Computed values

[PBE+D3] Mg2AuCu3 [#166]: electronic DOS in a window of about ±0.2 eV centered on the Fermi energy = 0.430 states/eV per atom
[Stillinger-Weber (force field)] Hg2Zn2SeSTe2 [#156]: mean atomic volume = 27.4 Å³ per atom
[LDA] Ge2Ga2S5 [#164]: K_0 = 55 GPa
[PW91] elemental silicon-III: relative energy ΔE vs. the lonsdaleite-type polymorph = 151.6 meV atom⁻¹
[PBEsol] Au [Fm-3m], +1.6% uniaxial strain along [001]: electronic DOS in a window of about ±0.2 eV centered on the Fermi energy = 0.285 states/eV per atom, average Fermi velocity = 13.37 10⁵ m/s, E_strain = 0.458 meV atom⁻¹, longitudinal stress in uniaxial tension (+) or compression (−) = 0.553 GPa
[HSE06@PBE] Cs2Pb2Cl3Br3 [#47], uniaxial strain ε = +2.4% along [010]: theoretical lowest direct bandgap = 2.059 eV; vs expt.: unstrained CsPbBr1.5Cl1.5 (alloy, Pnma): band gap = 2.6 eV (diffuse reflectance)
[PBE] CoNiGeSi [#25], uniaxial strain ε = +1.6% along [001] (remark: doubtful: it relaxed to a cell whose proportions differ from the given one's by over 8%): mean atomic volume = 12.5 Å³ per atom
[PBEsol] ordered Ta0.5Nb0.5Mo [#10], uniaxial strain ε = +2.4% along [100]: electronic DOS in a window of about ±0.2 eV centered on the Fermi energy = 0.647 states/eV per atom, average Fermi velocity = 6.182 10⁵ m/s, E_strain = 3.793 meV atom⁻¹, longitudinal stress in uniaxial tension (+) or compression (−) = 3.443 GPa